Computed values

* EuGe2 (space group P6/mmm), +3% biaxial strain parallel to (0001): LDA mean Fermi velocity 3.027 10⁵ m/s, largest spin moment on one atom 6.499 μB, energy relative to the unstrained cell 17.85 meV/atom, mean in-plane stress, positive in tension 4.405 GPa
* Ba10N5ClBr4 (space group R-3m), uniaxially strained by +2.25% along [11-20]: GGA-PBEsol lattice constant c 116.5 Å, density 5.205 g/cm³, mean distance to the nearest neighbour 2.916 Å, shortest distance from N to its first shell of neighbours 2.758 Å, longest distance from N to its first shell of neighbours 2.821 Å, mean transverse strain -0.693 %
* ZrPtS2Se2, two-dimensional (2D) nanosheet: HSE06@PBE calculated smallest direct gap 1.796 eV
* Mo2SSe3, two-dimensional (2D) nanosheet, uniaxially strained by +0.8% along a shortest lattice vector: r²SCAN (remark: doubtful) ionization potential 5.49 eV
* VMoC2 (space group P4/mmm), at the lattice parameters of VNbC2: GGA-PBEsol elastic Debye temperature 771.7 K
* Sc2PtCdZn2 (space group Amm2): WC (remark: doubtful: it includes the strain energy of another functional's geometry) formation energy -0.63 eV per atom
* FeB (space group Pnma), -2.4% uniaxial strain along [010]: MACE-MPA-0 (machine-learned potential) volume 7.8 Å³ per atom [lab value: unstrained FeB (Pnma): volume = 8.23 Å³/atom (300 K, diffraction)]
* Be4Se3S (space group P-43m), -2% biaxial strain parallel to (111): GW (G0W0 from PBE) calculated smallest direct gap 3.514 eV